crystal; space group; system; theory; remark; volume [Å^3/atom]; lab value
intermetallic BaAl2PtAu; I4mm; -; r2SCAN+SOC; -; 22.3; -
Cu2CdSnSTe3; Cm; -; r2SCAN; -; 27.8; -
BiHgOSe; C2; -; MACE-MPA-0 (machine-learned potential); doubtful; 25.2; -
NbCoGa2; P4/mmm; -1% uniaxial strain along [100]; r2SCAN; -; 13.9; -
CaMgS2 (calcium magnesium sulfide); P4/mmm; +2.4% isotropic strain within the (001) plane; PBEsol; -; 20.9; -
body-centered cubic elemental sodium; -; -2.25% isotropic strain within the (111) plane; r2SCAN; doubtful: the k-mesh, or the interpolation on it, may be too coarse; 36.6; unstrained Na (Im-3m): volume 37.71 Å³/atom (5 K, diffraction)
AlGa2P2As; I-4m2; -0.75% isotropic strain within the (001) plane; GFN1-xTB (tight binding); -; 22.3; -
AlIn4PAs4; I-4m2; -; PBEsol; -; 26.5; -